Simulation summary

PET-OMAD-S (machine-learned potential) predicts that D0a Cu₃Ti has a volume of 12.4 Å3/atom.
PET-MAD-S 1.6 (machine-learned potential) predicts that Al₆P₅As (No. 115) (+0.8% [001] uniaxial strain) has a volume of 21.0 Å3/atom.
DFT-PBEsol gives MoNa₂O₂S₂ (No. 15) (remark: doubtful: it relaxed to a cell whose proportions differ from the given one's by over 8%) a volume of 19.8 Å3/atom.
DFT-r2SCAN predicts that MAX-phase GaMo₂C has a volume of 13.2 Å3/atom.
DFT-r2SCAN predicts that PbBa₄O₅ (No. 79) has a volume of 20.6 Å3/atom.
PET-MAD-S 1.6 (machine-learned potential) gives In₂Sc₂S (No. 166) (-1.5% [112̄0] uniaxial strain) a volume of 22.1 Å3/atom.
AM05 predicts that Ti2Ag (I4/mmm) (-1.5% uniaxial strain along [001]) has a volume of 16.6 Å3/atom.
MACE-MPA-0 (machine-learned potential) predicts that SiSn (R-3m) has a volume of 27.1 Å3/atom.
PET-OMAD-S (machine-learned potential) predicts that TaNb2HfN4 (Pmm2) has a volume of 10.9 Å3/atom.
SCAN+rVV10 gives TiZrHfTe₆ (No. 146) a volume of 29.6 Å3/atom.
DFT-r2SCAN predicts that InAlB2N4 (Pm) has a volume of 9.1 Å3/atom.
DFT-PBEsol gives Cd₄Zn₂SeTe₅ (No. 156) (ε_biax = -1.5% in the (0001) plane) a volume of 30.4 Å3/atom.
DFT-HSE06 predicts that V₂NbC (No. 63) has a volume of 11.7 Å3/atom.
DFT-HSE06 predicts that ZrGe (Cmcm) (+3% biaxial strain in the (001) plane) has a volume of 19.2 Å3/atom.
rVV10 gives PbBrI (No. 11) (ε_biax = -1% in the (100) plane) a volume of 39.5 Å3/atom.
DFT-HSE06 predicts that Ga₃Cu₂ (No. 164) (+0.75% [0001] uniaxial strain) has a volume of 15.5 Å3/atom.
PET-OMat-S (machine-learned potential) predicts that AlGaIn₂N₄ (No. 111) (ε_biax = -1% in the (001) plane) has a volume of 13.3 Å3/atom.
PET-OMAD-S (machine-learned potential) predicts that Al₂NiRu (No. 225) has a volume of 12.4 Å3/atom.
HISS gives AlB2-type MgB2 (P6/mmm) a volume of 9.5 Å3/atom. Experiment gives it a volume of 9.68 Å³/atom (diffraction).
DFT-r2SCAN predicts that RbLiI2 (Cmcm) has a volume of 40.2 Å3/atom.
r2SCAN+SOC gives GaAlIn₂S₄ (No. 8) (ε_biax = +0.5% in the (010) plane) a volume of 24.2 Å3/atom.
DFT-PBEsol predicts that InNaCs₂I₄ (No. 10) (ε_biax = +1% in the (001) plane) has a volume of 45.6 Å3/atom.
DFT-r2SCAN predicts that VPd2Pt (P4/mmm) has a volume of 14.6 Å3/atom.
DFT-r2SCAN predicts that ScNa₂CsCl₆ (No. 146) has a volume of 28.2 Å3/atom.